When rocksalt silver chloride (+4.5% shear strain between [001] and [110]) is calculated with PW91+SOC, the calculated minimum direct band gap is 3.096 eV. Experiment gives unstrained AgCl (Fm-3m) a smallest direct gap of 5.15 eV (single crystal, direct transition at zone centre).
We ran PBE on rh-indium oxide and found that its calculated minimum direct band gap is 1.043 eV. Experimentally, In2O3 (Ia-3) has a band gap of 2.7 eV.
When N2P2Si3 (P21/m, #11) is calculated with r2SCAN (remark: doubtful: the gap is so narrow that the bands may be crossed or inverted), the calculated minimum direct band gap is 0.341 eV.
When NaCl-type sodium iodide is calculated with GW (G0W0 from PBE), the calculated minimum direct band gap is 5.481 eV. In experiments on NaI (Fm-3m), the band gap is 6.0 eV.
We ran rev-vdW-DF2 on GaInN2 (P-62m) and found that its calculated minimum direct band gap is 0.327 eV. When In0.5Ga0.5N (alloy, wurtzite, P63mc) is measured, the band gap is 1.75 eV (film, 295 K, optical absorption).
When vacancy-ordered double perovskite cesium tellurium iodide is calculated with HSE06@PBE, the calculated minimum direct band gap is 2.251 eV.
When MoSn2 (P6222) (+0.8% biaxial strain in the (0001) plane) is calculated with HSE06 (remark: doubtful: the step to a band edge, which was taken from another method's bands, may not hold here), the calculated minimum direct band gap is 0.790 eV.
When BiCdClO2 (Cmcm, #63) is calculated with r2SCAN, the calculated minimum direct band gap is 1.993 eV.
We ran PBEsol on Ge3N2P2 (P21/m, #11) and found that its calculated minimum direct band gap is 0.874 eV.
When InN4Sc2Y (Pmm2, #25) (+1% biaxial strain in the (001) plane) is calculated with r2SCAN, the calculated minimum direct band gap is 1.162 eV.
When alpha-quartz GeO2 (P3121) is calculated with GW (G0W0 from PBE), the calculated minimum direct band gap is 6.025 eV. Experimentally, it has a band gap of 6.6 eV (hexagonal, quartz type).
We ran HSE06@PBE on Hf2ZrO6 (P-3m1) (at 10 GPa) and found that its calculated minimum direct band gap is 5.688 eV.
We ran HSE06@PBE on Cl6CsInLiRb (F-43m, #216) and found that its calculated minimum direct band gap is 4.351 eV.
We ran LDA on rocksalt lead telluride and found that its calculated minimum direct band gap is 0.556 eV. Experimentally, it has a smallest direct gap of 0.32 eV (rocksalt, 300 K, direct).
When Se6TiZr2 (P-3m1, #164) is calculated with HSEsol (remark: doubtful: the step to a band edge, which was taken from another method's bands, may not hold here), the calculated minimum direct band gap is 0.754 eV.
When Au3CsO2 (P-3m1, #164) (-2.25% biaxial strain in the (10-10) plane) is calculated with vdW-DF-cx (remark: doubtful: it relaxed to a cell whose proportions differ from the given one's by over 8%), the calculated minimum direct band gap is 1.556 eV.